Simulation summary

Compound & Space group & Case & experiment & Theory & Atomic volume [Å3/atom] \\
\hline
Sr2H2ClBr & P4mm & at 16 gigapascals & - & PET-OMAD-S (machine-learned potential) & 15.5 \\
TiAu2 & I4/mmm & +0.8% (001) biaxial strain & unstrained TiAu2 (I4/mmm): volume 16.74 Å³/atom (diffraction) & r2SCAN & 17.0 \\
wurtzite ZnS & P6_3mc & -3.6% (11-20) biaxial strain & unstrained ZnS (P63mc): volume 19.81 Å³/atom (diffraction) & revPBE & 19.8 \\
TaSbBr & R3m & at 1 GPa & - & rev-vdW-DF2 & 23.1 \\
hexagonal Ag2O & - & uniaxial strain ε = -1% along [11-20] & unstrained Ag2O (Pn-3m): volume 17.50 Å³/atom (diffraction) & PET-MAD-S 1.6 (machine-learned potential) & 14.1 \\
GaAl2Sb3 & P3m1 & at 4 gigapascals & - & PBEsol & 27.3 \\
MnFe3Ni12 & P4/mmm & - & - & PBEsol & 10.7 \\
SnSe2 & Ibam & uniaxial strain ε = +1% along [100] & unstrained SnSe2 (P-3m1): volume 25.73 Å³/atom (diffraction) & PET-OMAD-S+D3(BJ) (machine-learned potential) & 28.4 \\
VTaSiGe & Pmmm & - & - & PBE & 15.1 \\
WMo2N3 & P6_3/mmc & - & - & r2SCAN & 10.0 \\
ordered Hf0.75Ti0.25N & P2_1/m & +1.2% (100) biaxial strain & - & PBEsol & 11.1 \\
TiWAgCu & P4mm & - & - & PBEsol & 15.0 \\